compound  symmetry  system  measured  theory  remark  result
WAl5  C2/c  -  -  r²SCAN  -  unit-cell parameter a 8.481 Å; lattice parameter b 4.895 Å; unit-cell parameter c 9.188 Å
HfNb3Rh12  Im-3m  -  -  PET-OMAD-S (machine-learned potential)  -  Hill-averaged shear modulus G$_H$ 136.9 GPa; Young's modulus (Voigt–Reuss–Hill average) 345.2 GPa; maximum zone-centre phonon frequency ω$_{max}$ of the modelled cell 220.9 cm-1; energy relative to the composition-weighted average of NbRh$_3$ and HfRh$_3$ in their Pm$\bar{3}$m forms -8.319 meV per atom; polycrystalline Poisson's ratio ν (Hill average) 0.261; v$_L$ (polycrystal) 5.872 km/s
(110) L10 NiFe surface  -  t$_{film}$ = 7.0 Å  -  PBEsol  -  density of states within about 0.2 eV of the Fermi energy 1.093 states/eV per atom; spin polarization P close to the Fermi level -66.05 %; largest local spin magnetic moment μ$_{spin}$ 2.900 Bohr magnetons
In$_3$Se$_4$  R$\bar{3}$m, No. 166  freestanding sheet, 1 ML  -  HSE06+D3(BJ)  -  density of states within about 0.2 eV of the Fermi energy 0.143 states/eV per atom
(010) Ag$_2$GeS$_3$ surface  Cc, No. 9  t$_{film}$ = 12.1 Å  -  r²SCAN+D3(BJ)-ATM  -  electron affinity (EA) 4.58 eV
(100) ordered Mg$_{0.4}$Cd$_{0.2}$Zn$_{0.4}$S surface  I$\bar{4}$m2, No. 119  t$_{film}$ = 5.9 Å  -  r²SCAN  -  calculated smallest direct gap 2.756 eV
Sn2SbSe4  Fdd2  (100) surface, 3.5 Å film  -  r²SCAN  -  γ$_{surf}$ 0.25 J m-2
MgY$_2$Rh  P4/mmm, No. 123  -  -  r²SCAN  -  density of states within about 0.4 eV of the Fermi energy 0.701 states/eV per atom
SrCaSb  I4/mmm, No. 139  -  -  PBEsol  -  V/N 33.3 Å³/atom
(101) U$_2$SbN$_2$ surface  I4/mmm, No. 139  t$_{film}$ = 7.3 Å  -  r²SCAN  doubtful: it includes the strain energy of another functional's geometry  γ$_{surf}$ 1.24 J m-2
SrSnS$_3$  R$\bar{3}$, No. 148  vanadium incorporated on the tin sublattice, 1 of 6 replaced  -  r²SCAN+D3(BJ)  -  ΔE$_{sub}$ -1.02 eV
(110) V$_2$Mo surface  I4/mmm, No. 139  t$_{film}$ = 10.6 Å  -  HSE06  -  work function Φ 4.84 eV
Sr6Mg2N  Fm-3m  neutral Sr-on-Mg antisite, 36-atom cell  -  PBEsol  -  density of states within about 0.4 eV of the Fermi energy 0.969 states/eV per atom
La3RhNi2Sn3  P-62m  (10-10) surface, 6.4 Å film  -  HISS  -  calculated band-gap energy 0.00 eV
Sc$_6$TeS$_4$  C2/m, No. 12  -  -  r²SCAN+SOC  -  E$_f$ -1.76 eV atom⁻¹
Co$_3$GaAl$_2$  P4/mmm, No. 123  -  -  r²SCAN  -  unit-cell parameter a 2.832 Å; unit-cell parameter c 8.480 Å
α-PbO  P4/nmm  Na substituting for Pb, 1 in 16  undoped PbO (tetragonal, P4/nmm): band gap 1.9 eV (indirect)  mBEEF  -  calculated maximum gap around the Fermi energy 1.569 eV; calculated E$_{gap}$ (HOMO-LUMO) 0.000 eV
Y$_3$NiCu$_2$Al$_3$  P31m, No. 157  neutral copper interstitial, pure-element reservoirs, 27-atom supercell  -  LDA  doubtful: it includes the strain energy of another functional's geometry  formation enthalpy 0.96 eV
HfTiVSe$_6$  Cm, No. 8  freestanding sheet, 2-layer stack  -  rVV10  -  work function Φ 5.60 eV
rhombohedral BiI3  R-3  -  bulk modulus 11.7 GPa (trigonal BiI3-type (hR24), high-pressure powder XRD)  rVV10  -  bulk elastic modulus 14 GPa
wurtzite gallium arsenide  P6$_3$mc, No. 186  lithium incorporated on the gallium sublattice, 1 of 18 replaced  -  HSE06  doubtful: it includes the strain energy of another functional's geometry  ΔE$_{sub}$ 1.85 eV
RbMnAs  P4/nmm, No. 129  neutral manganese-on-arsenic antisite, pure-element reservoirs, 24-atom supercell  -  MACE-MPA-0 (machine-learned potential)  -  formation enthalpy 3.49 eV
(010) In$_2$F$_3$ surface  C2/m, No. 12  t$_{film}$ = 6.5 Å  -  AM05  -  ionization energy 5.07 eV
GeSb$_2$Te$_4$ (GST124)  Pbam, No. 55  neutral tellurium interstitial, pure-element reservoirs, 28-atom supercell  -  SOGGA  doubtful: it includes the strain energy of another functional's geometry  formation enthalpy -0.13 eV